Calculated properties

PET-OMAD-S (machine-learned potential) run on ZrMoN₂ in P3̄m1, (0001)-plane biaxial strain: -4.5% finished: volume = 10.1 Å³ per atom
DFT-PBEsol run on Mg₂SSe in P4̄m2 (remark: doubtful) finished: hole mass (harmonic mean over directions) = 0.598 m_e
DFT-PBE run on In₂Ga₅P₇ in R3m, (0001)-plane biaxial strain: -1.5% finished: strain normal to the (0001) plane = 0.690 %
DFT-PBEsol run on Li₂SbNbO₆ in R3̄, uniaxial strain ∥ [0001]: +0.75% finished: calculated smallest direct gap = 3.300 eV
HSE06@PBE run on CdSnS₂ in R3m finished: calculated band gap = 1.33 eV
PET-OMAD-S (machine-learned potential) run on tetragonal caesium superoxide, (001)-plane biaxial strain: -3.6% finished: lowest optical phonon at the zone centre (negative if imaginary) = 141.7 cm⁻¹
DFT-HSE06 run on Ga2AlN3 in R3 finished: calculated smallest direct gap = 3.925 eV [measured: Ga2AlN3 (alloy, P63mc): band gap 4.09 eV (film, photoluminescence peak)]
PBE+U run on CdCo2As2O8 in Fddd finished: largest spin moment on one atom = 2.710 μB